Crystal	Symmetry	System	experiment	Theory	Remark	Result
Nb8CN7	P-3m1	+4.5% shear strain between [1-100] and [0001]	-	WC	-	density of states within about 0.4 eV of the Fermi level 0.280 states/eV per atom
Ag12Sn3Sb	#25	-	-	LDA	doubtful	density of states within about 0.4 eV of the Fermi level 0.259 states/eV per atom
CrFeCo2P2	#189	-	-	PBE	-	density of states within about 0.4 eV of the Fermi level 0.858 states/eV per atom; spin polarisation near the Fermi level -15.82 %; largest spin moment on one atom 1.908 μB
MnFe2CoNi8	#25	ε_[010] = +2.4%, uniaxial	-	LDA	-	density of states within about 0.4 eV of the Fermi level 0.919 states/eV per atom; spin polarisation near the Fermi level -35.47 %; largest spin moment on one atom 3.083 μB
In3Na5O4	#25	uniaxial [010] strain of +1%, laterally clamped	-	PBE	doubtful	density of states within about 0.4 eV of the Fermi level 0.128 states/eV per atom
Hf5CuSn3	#193	-	-	SCAN	-	density of states within about 0.4 eV of the Fermi level 0.673 states/eV per atom
WMoSi4	#67	(010) in-plane biaxial strain of +1%	-	optB88-vdW	-	density of states within about 0.4 eV of the Fermi level 0.130 states/eV per atom; energy relative to the unstrained cell 3.831 meV/atom; mean in-plane stress, positive in tension 4.424 GPa
Hf4S2Se3Te3	P3m1	on the lattice of Ti4S2Se3Te3	-	r2SCAN+rVV10	-	density of states within about 0.4 eV of the Fermi level 0.416 states/eV per atom
W2Sn2S3Se5	#156	-	-	PBE+D3(BJ)	-	density of states within about 0.4 eV of the Fermi level 0.284 states/eV per atom
wolframite-type iron tungstate	-	+2.25% [100]/[010] shear strain	unstrained FeWO4 (P2/c): ordered moment = 4.75 μB (for Fe, 30 K, neutron powder diffraction)	PBEsol	-	density of states within about 0.4 eV of the Fermi level 0.463 states/eV per atom; spin polarisation near the Fermi level -99.52 %; largest spin moment on one atom 3.540 μB; energy relative to the unstrained cell 0.832 meV/atom; shear stress 1.161 GPa
monoclinic cobalt diantimonide	#14	ε_[100] = +2.4%, uniaxial	-	LDA	-	density of states within about 0.4 eV of the Fermi level 0.291 states/eV per atom
Rh2Sn	#62	ε_[010] = +2%, uniaxial	-	r2SCAN	-	density of states within about 0.4 eV of the Fermi level 0.720 states/eV per atom; energy relative to the unstrained cell 2.015 meV/atom; uniaxial stress, positive in tension 2.301 GPa
Fe7Co6Ni	P2/m	+1% biaxial strain in the (001) plane, other dimensions held	-	PBE	-	density of states within about 0.4 eV of the Fermi level 0.803 states/eV per atom; spin polarisation near the Fermi level -62.44 %; largest spin moment on one atom 2.843 μB; energy relative to the unstrained cell 3.124 meV/atom; mean in-plane stress, positive in tension 4.202 GPa
Mn2FePt9	P4/mmm	-	-	WC	-	density of states within about 0.4 eV of the Fermi level 0.788 states/eV per atom; spin polarisation near the Fermi level 4.35 %; largest spin moment on one atom 3.805 μB
PdPt2Te3	Cmc21	+2% biaxial strain in the (001) plane	-	revPBE	-	density of states within about 0.4 eV of the Fermi level 0.581 states/eV per atom
TaNbW2O8	Cmm2	-1% biaxial strain in the (010) plane	-	PBEsol	-	density of states within about 0.4 eV of the Fermi level 0.365 states/eV per atom; energy relative to the unstrained cell 4.971 meV/atom; mean in-plane stress, positive in tension -6.886 GPa